ilmenite-type CaSnO3 by CAM-B3LYP => mean atomic volume 13.4 A^3/atom [experiment: volume 13.29 Å³/atom (diffraction)]
ordered In0.25Ga0.25Al0.5P (space group Cm), -3% biaxial strain in the (001) plane by PBE0 => theoretical lowest direct band-gap energy E_dir 3.059 eV